DFT results

| Formula | Symmetry | Case | Method | Result | measured |
|---|---|---|---|---|---|
| InCu7O4 | P2/m | - | DFT (PBE) | lattice constant a 4.419 Å; lattice constant b 5.940 Å; lattice constant c 6.834 Å; density 5.856 g/cm³; mean distance to the nearest neighbour 1.919 Å; β of the conventional cell 99.70 ° | - |
| ordered Sc0.75In0.25N | C2/m | - | DFT (PBE) | lattice constant a 10.66 Å; lattice constant b 3.234 Å; lattice constant c 5.583 Å; density 5.352 g/cm³; mean distance to the nearest neighbour 2.239 Å; β of the conventional cell 99.74 ° | - |
| ordered Sn0.25Ge0.75O2 | Immm | - | DFT (PBEsol) | lattice constant a 5.948 Å; lattice constant b 6.345 Å; lattice constant c 6.444 Å; density 6.346 g/cm³; mean distance to the nearest neighbour 1.906 Å; shortest distance from O to its first shell of neighbours 1.879 Å | - |
| LiGaCl4 | C2/m | under uniaxial strain of +3% in the [010] direction | PBE+D3(BJ) | lattice constant a 11.81 Å; lattice constant b 3.662 Å; lattice constant c 6.075 Å; density 2.826 g/cm³; mean distance to the nearest neighbour 2.377 Å; shortest distance from Ga to its first shell of neighbours 2.280 Å | - |
| ordered Ge0.5Si0.5O2 | Cc | (001) in-plane biaxial strain of -2.4% | DFT (PBE) | lattice constant a 5.009 Å; lattice constant b 8.660 Å; lattice constant c 8.578 Å; density 2.942 g/cm³; mean distance to the nearest neighbour 1.649 Å; shortest distance from Si to its first shell of neighbours 1.622 Å | - |
| Hg2ZnTe3 | C2 | (001) in-plane biaxial strain of +2% | DFT (PBE) | lattice constant a 7.669 Å; lattice constant b 5.014 Å; lattice constant c 10.23 Å; density 7.190 g/cm³; mean distance to the nearest neighbour 2.716 Å; shortest distance from Zn to its first shell of neighbours 2.700 Å | - |
| Dy3Ni6Si2 | Im-3m | - | DFT (PBE) | lattice constant a 8.754 Å | a = 8.764 Å (X-ray powder diffraction) |
| ZnSiSb2 | P3m1 | +3.6% uniaxial strain along [0001] | DFT (PBE) | lattice constant a 4.291 Å; lattice constant c 7.349 Å; density 4.776 g/cm³; mean distance to the nearest neighbour 2.631 Å; shortest distance from Si to its first shell of neighbours 2.613 Å; longest distance from Si to its first shell of neighbours 2.725 Å | - |
| Sn5Ge3 | Cm | - | DFT (r2SCAN) | lattice constant a 16.30 Å; lattice constant b 4.403 Å; lattice constant c 7.630 Å; density 5.543 g/cm³; mean distance to the nearest neighbour 2.635 Å; β of the conventional cell 117.4 ° | - |
| ScV2N2Br | P-6m2 | - | DFT (PBEsol) | lattice constant a 3.072 Å; lattice constant c 9.289 Å; density 5.571 g/cm³; mean distance to the nearest neighbour 2.089 Å | - |
| CoAg2Al | P3m1 | magnetic ordering: ferromagnetic | DFT (PBE) | lattice constant a 2.851 Å; lattice constant c 8.732 Å; density 8.151 g/cm³; mean distance to the nearest neighbour 2.603 Å | - |
| CoNi2Cu | R3m | - | DFT (PBE) | lattice constant a 2.497 Å; lattice constant c 24.73 Å; density 8.947 g/cm³; mean distance to the nearest neighbour 2.478 Å; shortest distance from Ni to its first shell of neighbours 2.459 Å; longest distance from Ni to its first shell of neighbours 2.536 Å | - |
| cubic SrTiO3 | Pm-3m | under uniaxial strain of -1.6% in the [111] direction | DFT (PBEsol) | lattice constant a 3.886 Å; density 5.195 g/cm³; mean distance to the nearest neighbour 2.100 Å; shortest distance from O to its first shell of neighbours 1.943 Å; longest distance from O to its first shell of neighbours 1.943 Å; mean transverse strain 0.402 % | unstrained SrTiO3 (Pm-3m): density 5.117 g/cm³ (single crystal); unstrained SrTiO3 (cubic perovskite, Pm-3m): a = 3.905 Å (single crystal, XRD) |
| In6P5As | C222 | (001) in-plane biaxial strain of -2.4% | DFT (PBE) | lattice constant a 5.852 Å; lattice constant b 17.55 Å; lattice constant c 6.146 Å; density 4.833 g/cm³; mean distance to the nearest neighbour 2.569 Å; shortest distance from In to its first shell of neighbours 2.562 Å | - |
| Mg6Sb3As | R-3m | at 2 GPa | DFT (r2SCAN) | lattice constant a 8.932 Å; lattice constant c 11.44 Å; density 3.694 g/cm³; mean distance to the nearest neighbour 2.697 Å; shortest distance from As to its first shell of neighbours 2.654 Å; longest distance from As to its first shell of neighbours 2.654 Å | - |
| Cd2AsI | P3m1 | - | PBE+D3(BJ) | lattice constant a 4.502 Å; lattice constant c 7.560 Å; density 5.338 g/cm³; mean distance to the nearest neighbour 2.683 Å | - |
| ordered Hf0.5Zr0.5O2 | P21/c | (001) in-plane biaxial strain of +1.5% | DFT (PBEsol) | lattice constant a 5.903 Å; lattice constant b 4.911 Å; lattice constant c 5.764 Å; density 7.209 g/cm³; mean distance to the nearest neighbour 2.089 Å; shortest distance from Zr to its first shell of neighbours 2.094 Å | - |
| Gd2TiN3 | Immm | -2% biaxial strain in the (100) plane | DFT (PBEsol) | lattice constant a 3.302 Å; lattice constant b 4.622 Å; lattice constant c 9.799 Å; density 8.981 g/cm³; mean distance to the nearest neighbour 2.248 Å; shortest distance from Ti to its first shell of neighbours 2.179 Å | - |
| ordered Hf0.5Zr0.25Ti0.25O2 | R3m | at 2 GPa | DFT (r2SCAN) | lattice constant a 3.546 Å; lattice constant c 34.27 Å; density 8.329 g/cm³; mean distance to the nearest neighbour 2.126 Å; shortest distance from O to its first shell of neighbours 2.014 Å; longest distance from O to its first shell of neighbours 2.489 Å | - |
| Hf4PtS8TeSe | - | free-standing 2D crystal | DFT (PBE) | lattice constant a 3.686 Å; lattice constant b 31.14 Å; mean distance to the nearest neighbour 2.537 Å; height between the outermost atoms 3.654 Å; shortest distance from Se to its first shell of neighbours 2.649 Å; longest distance from Se to its first shell of neighbours 2.712 Å | - |
| TiGeSi | C2/c | under uniaxial strain of -1% in the [001] direction | DFT (PBE) | lattice constant a 4.930 Å; lattice constant b 8.485 Å; lattice constant c 4.946 Å; density 5.455 g/cm³; mean distance to the nearest neighbour 2.570 Å; shortest distance from Ti to its first shell of neighbours 2.577 Å | - |
| ordered Ga0.5Al0.5N | P4/mmm | - | DFT (PBE) | lattice constant a 2.954 Å; lattice constant c 4.182 Å; density 5.675 g/cm³; mean distance to the nearest neighbour 2.089 Å | - |
| Tm5NiPb3 | P63/mcm | - | DFT (PBE) | lattice constant a 9.068 Å; lattice constant c 6.583 Å | - |
| LiBi | P4/mmm | - | DFT (PBEsol) | lattice constant a 3.299 Å; lattice constant c 4.248 Å; density 7.758 g/cm³; mean distance to the nearest neighbour 3.154 Å | a = 3.361, c = 4.247 Å (α, tetragonal), density 7.43 g/cm³ (tetragonal, X-ray) |
| Ba2PbTiO6 | P4/mmm | at 8 GPa | DFT (PBE) | lattice constant a 5.789 Å; lattice constant c 4.129 Å; density 7.508 g/cm³; mean distance to the nearest neighbour 2.171 Å; mean distance from the Pb site to its 6 nearest neighbours 2.120 Å | - |
| Si5C3 | R3m | at 3 GPa | PBE+D3(BJ) | lattice constant a 2.700 Å; lattice constant c 42.01 Å; density 3.315 g/cm³; mean distance to the nearest neighbour 1.871 Å; shortest distance from Si to its first shell of neighbours 1.758 Å; longest distance from Si to its first shell of neighbours 2.751 Å | - |
| HfSnO4 | R-3m | - | DFT (r2SCAN) | lattice constant a 3.527 Å; lattice constant c 18.02 Å; density 9.268 g/cm³; mean distance to the nearest neighbour 2.174 Å | - |
| Sm2Co7AsP3 | Pmn21 | - | DFT (PBE) | lattice constant a 3.718 Å; lattice constant b 9.195 Å; lattice constant c 10.36 Å | - |
| LaIn3 | Pm-3m | - | DFT (r2SCAN) | lattice constant a 4.767 Å; density 7.409 g/cm³; mean distance to the nearest neighbour 3.371 Å | a = 4.732 Å |
| TiNbCN | Cm | +1.5% biaxial strain in the (001) plane | DFT (r2SCAN) | lattice constant a 13.70 Å; lattice constant b 3.129 Å; lattice constant c 6.143 Å; density 6.499 g/cm³; mean distance to the nearest neighbour 2.166 Å; shortest distance from Ti to its first shell of neighbours 2.126 Å | - |
| ordered ZnSn0.5Ge0.5N2 | Pc | (010) in-plane biaxial strain of -0.5% | DFT (PBE) | lattice constant a 5.372 Å; lattice constant b 6.695 Å; lattice constant c 5.670 Å; density 6.157 g/cm³; mean distance to the nearest neighbour 1.965 Å; shortest distance from Zn to its first shell of neighbours 2.027 Å | - |
| Cr3C | Pnma | - | DFT (r2SCAN) | lattice constant a 5.196 Å; lattice constant b 6.565 Å; lattice constant c 4.478 Å; density 7.305 g/cm³; mean distance to the nearest neighbour 2.031 Å | a = 5.12, b = 6.8, c = 4.58 Å (on the paper's own axes) |